Calculated properties

chalcopyrite CuAlS2 (I-42d), (110) surface, 9.4 Å film by r2SCAN+D3(BJ) → ionization energy 5.70 eV
B3 aluminum arsenide (110) surface, 16.2 Å film by PBE+D3(BJ) → ionization energy 5.32 eV; vs experiment: AlAs (F-43m): ionisation energy 6 eV
CrFeBr₆ (R3, No. 146), 2D form, 2 layers by rev-vdW-DF2 (remark: not the ground state) → ionization energy 6.50 eV
monoclinic AlNbO4 (C2/m), (100) surface, 17.4 Å film by r²SCAN → ionization energy 8.01 eV
BaSrZn₂O₂S₂ (010) surface (Amm2, No. 38), 7.7 Å film by GGA-PBEsol → ionization energy 4.68 eV
Al₂Ga₂Te₂SeS, 2D form by r²SCAN (remark: doubtful) → ionization energy 5.19 eV
In₃Al₂AsSb₄ (11-20) surface (R3m, No. 160), 4.4 Å film by PBE+D3(BJ) → ionization energy 4.96 eV
beta-LiAsSe₂ (010) surface, 5.4 Å film by revPBE+D3(BJ) → ionization energy 5.18 eV
ordered In₀.₅Al₀.₅Sb (11-20) surface (P3m1, No. 156), 6.7 Å film by HSE06@PBE → ionization energy 5.24 eV
ordered Ga₀.₅Al₀.₅N (100) surface (Pmn2₁, No. 31), 4.7 Å film by HSE06@PBE → ionization energy 6.34 eV
Al₆As₄SbP (010) surface (Cm, No. 8), 18.4 Å film by GGA-PBE → ionization energy 5.17 eV
SiGe (Pmma), (100) surface, 7.9 Å film, hydrogen-capped by GGA-PBE → ionization energy 4.63 eV
Bi₂InSbTe₆, 2D form by GGA-PBEsol (remark: doubtful) → ionization energy 5.08 eV
boron arsenide (BAs) (P-6m2, No. 187), 2D form, 3 layers by DFT-LDA → ionization energy 5.02 eV
antifluorite lithium sulfide (110) surface (Fm-3m, No. 225), 8.1 Å film by BLYP → ionization energy 5.16 eV
Cd2HgS2Se (P3m1), (11-20) surface, 6.4 Å film by BLYP → ionization energy 5.31 eV
Na2S (Fm-3m), (110) surface, 6.8 Å film by PBE+D3(BJ) → ionization energy 4.54 eV
wurtzite aluminum nitride (11-20) surface (P6₃mc, No. 186), 7.8 Å film by GGA-PBEsol → ionization energy 5.72 eV; vs experiment: AlN (P63mc): ionisation energy 9.5 eV (air-exposed epitaxial film, unchanged after sputter and anneal, synchrotron ARUPS)
BiSb (R3m), (11-20) surface, 6.6 Å film by DFT-LDA → ionization energy 4.69 eV
lithium metasilicate (Li₂SiO₃) (Cmc2₁, No. 36), (110) surface, 9.3 Å film by PBEsol+D3 → ionization energy 5.66 eV
ordered SnSe₁.₂₅S₀.₇₅ (Cm, No. 8), 2D form, 1 layer by PBE+D3(BJ) (remark: doubtful) → ionization energy 6.13 eV
ordered Hf₀.₅Zr₀.₅O₂ (110) surface (I4₁/a, No. 88), 5.4 Å film by HSE06@PBE → ionization energy 6.67 eV
3C-gallium phosphide (110) surface, 7.8 Å film by DFT-LDA → ionization energy 5.46 eV; vs experiment: ionisation energy 6.01 eV ((110) face)
YCuTe2 (P3m1), (11-20) surface, 4.3 Å film by GGA-PBEsol → ionization energy 5.06 eV
Hf₂Zr₂S₄TeSe₃, 2D form by GGA-PBEsol → ionization energy 5.53 eV
BiSbI3Br3, sheet by HSEsol (remark: doubtful) → ionization energy 7.20 eV
wurtzite silver bromide (11-20) surface, 8.7 Å film by DFT-LDA → ionization energy 6.55 eV; vs experiment: AgBr (Fm-3m): ionisation energy 6 eV (p-type)
YScInN3 (P3m1), (11-20) surface, 10.0 Å film by GGA-PBE → ionization energy 3.40 eV
Al3PAsSb (P3m1), (11-20) surface, 6.2 Å film by DFT-LDA → ionization energy 5.23 eV
monoclinic ZrO2 (P21/c), (010) surface, 10.4 Å film by GGA-PBEsol → ionization energy 3.60 eV
chromium(III) chloride (CrCl₃), 2D form by GGA-PBE → ionization energy 6.54 eV
Ge₂Sc₂Se₅ (P-3m1, No. 164), 2D form, 2 layers by HSE → ionization energy 6.00 eV